We ran SevenNet-l3i5 (machine-learned potential) on BiTa$_{5}$ (No. 65) (remark: doubtful: it relaxed to a cell whose proportions differ from the given one's by over 8%) and found that its G$_{VRH}$ is 22.35 GPa, its modulus of elasticity (Hill average) is 64.21 GPa, its frequency of the highest optical mode at Γ in the computed cell is 162.5 cm⁻¹, its VRH Poisson's ratio is 0.437, its v$_{L}$ (polycrystal) is 3.525 km s⁻¹ and its S-wave velocity of the polycrystalline material is 1.180 km s⁻¹.
We ran BLYP on SSeSn$_{4}$Te$_{2}$ (No. 160) and found that its ΔH$_{f}$ is -0.33 eV per atom.
When Al$_{2}$LuO$_{6}$Y (No. 148) is calculated with PBEsol, the θ$_{D}$ from elastic constants is 554.8 K.
When SnHgSe2 (Pmmn) is calculated with r2SCAN (remark: doubtful: it includes the strain energy of another functional's geometry), the ΔH$_{f}$ is -0.20 eV per atom.
When Li$_{4}$S$_{4}$Zr (No. 121) is calculated with PBEsol, the bulk modulus B$_{0}$ is 26 GPa.
We ran WC on CoSiTi$_{4}$ (No. 97) and found that its mean density of states in a window of roughly ±0.2 eV centred on E$_{F}$ is 1.403 states/eV per atom.
When AlCdGaSSe$_{3}$ (No. 1) (under biaxial strain of +2% in the (001) plane, other dimensions fixed) is calculated with r2SCAN (remark: without LO-TO splitting), the top zone-centre optical mode is 402 cm⁻¹.
We ran PBEsol on Al$_{4}$As$_{3}$In$_{2}$N$_{3}$ (No. 156) and found that its mean atomic volume is 17.7 Å³/atom.
When CsRbCaCl4 (I4mm) (+1.2% biaxial strain in the (001) plane) is calculated with MS2, the mean atomic volume is 35.3 Å³/atom.
We ran LDA on GeSi11 (Pmm2) and found that its bulk modulus B$_{0}$ is 95 GPa.
When Au$_{2}$CdGeS$_{2}$Se$_{2}$ (No. 1) is calculated with PBEsol (remark: doubtful), the average ε$_{∞}$ is 8.855 and the polarization-averaged long-wavelength refractive index is 2.976.
When Mg3CdTe2S2 (Cmm2) is calculated with PET-MAD-S 1.6 (machine-learned potential), the bulk modulus B$_{0}$ is 46 GPa.
When Al5As4Sb (I-4m2) is calculated with PBEsol, the bulk modulus B$_{0}$ is 68 GPa.
We ran PET-OMat-S (machine-learned potential) on BaSrCdAs2 (Cmc21) (-3% biaxial strain in the (001) plane, other dimensions held) and found that its E$_{strain}$ is 19.33 meV per atom and its mean biaxial stress (tension positive) is -3.554 GPa.
We ran PBEsol on indium pyrosilicate (No. 227) (remark: without LO-TO splitting) and found that its top zone-centre optical mode is 819 cm⁻¹. Measurements on In2Si2O7 (C2/m) find a highest zone-centre phonon of 1175 cm⁻¹ (infrared spectroscopy).
We ran HSE12s on S$_{2}$V$_{3}$ (No. 139) (under 6 GPa) and found that its calculated bandgap energy is 0.00 eV.
When orthorhombic GaIn2AlN4 (Cmmm, #65) (same cell size and shape as ScIn2AlN4) is calculated with HSE06, the calculated bandgap energy is 1.44 eV.
We ran HSE06 on AlBN$_{2}$ (No. 160) (sheared by +0.75% between the [1$\bar{1}$00] and [0001] axes) and found that its calculated bandgap energy is 4.17 eV.
When As$_{2}$CaNi$_{2}$Y (No. 164) is calculated with HSE03+SOC, the mean density of states in a window of roughly ±0.2 eV centred on E$_{F}$ is 0.216 states/eV per atom.
We ran r2SCAN on Br$_{6}$CsGeSc (No. 149) (under 1 GPa) and found that its relative volume change is -6.547 %.
We ran HSEsol on orthorhombic nickel monogermanide and found that its calculated bandgap energy is 0.00 eV.
When CdMn2SnO6 (R3) is calculated with LDA, the net magnetic moment μ is 0.80 Bohr magnetons per atom.
When AlNbTiW (No. 99) is calculated with BEEF-vdW, the mean density of states in a window of roughly ±0.2 eV centred on E$_{F}$ is 0.583 states/eV per atom and the mean Fermi speed is 2.664 10⁵ m/s.
We ran PBEsol on CoIr$_{2}$Ni (No. 119) and found that its mean atomic volume is 12.2 Å³/atom.